Simulation summary

Calculations on Sr2ZrRuO6 (space group I4/m) with DFT (LDA) yield a magnetization M of 0.2 μB/atom. With DFT (LDA), we obtain for B$_2$CoFe (space group P2$_1$/m, monoclinic) (+1% uniaxial strain along [100]) a magnetization M of 0.3 μB/atom. With r2SCAN+rVV10, we obtain for FePt (space group R$\bar{3}$m, rhombohedral) a magnetization M of 1.6 μB/atom. Measurements on FePt (P4/mmm) find a saturation moment per atom of 1.7 μB (magnetization). Calculations on O$_8$Ta$_2$TiY (space group C2, monoclinic) with DFT-r2SCAN yield a magnetization M of 0.1 μB/atom. Calculations on F$_4$FeKNa (space group I4mm, tetragonal) with vdW-DF2 yield a magnetization M of 0.0 μB/atom. With DFT (LDA), we obtain for CoFe$_6$Ni (space group P4/mmm, tetragonal) (on the lattice of Fe6PtNi) a magnetization M of 2.2 μB/atom. With TPSS, we obtain for Ba2RuTaO6 (space group Fm-3m) a magnetization M of 0.1 μB/atom. Calculations on AgBaF$_6$Fe (space group P$\bar{3}$1c, trigonal) with PBE+U yield a magnetization M of 0.6 μB/atom. With DFT-PBEsol, we obtain for CoFe$_2$Ni (space group I$\bar{4}$m2, tetragonal) (-2.4% uniaxial strain along [110]) a magnetization M of 1.8 μB/atom. Calculations on Co$_3$Fe$_2$Pt$_2$ (space group I4/mmm, tetragonal) (-1.5% biaxial strain in the (100) plane) with DFT-PBE yield a magnetization M of 1.6 μB/atom. Calculations on WFe (space group Cmmm) (-3.6% biaxial strain in the (001) plane, other dimensions held) with DFT-r2SCAN yield a magnetization M of 0.0 μB/atom. With DFT-PBEsol, we obtain for FeO$_4$Sb (space group Cmmm, orthorhombic) (+1.2% uniaxial strain along [010]) a magnetization M of 0.0 μB/atom. Calculations on FeNi$_6$Os (space group C2/m, monoclinic) with DFT-PBEsol yield a magnetization M of 0.6 μB/atom. With DFT-PBE, we obtain for BePb$_2$SrTi (space group P4/nmm, tetragonal) (-1.5% biaxial strain in the (001) plane) (remark: doubtful) a magnetization M of 0.0 μB/atom. Calculations on CrTe$_2$ (space group Pa$\bar{3}$, cubic) with DFT-PBEsol yield a magnetization M of 0.8 μB/atom. In the lab, CrTe2 (P-3m1) shows a saturation moment per atom of 0.5667 μB. With optB86b-vdW, we obtain for Al$_2$CoRh (space group P4/mmm, tetragonal) a magnetization M of 0.1 μB/atom.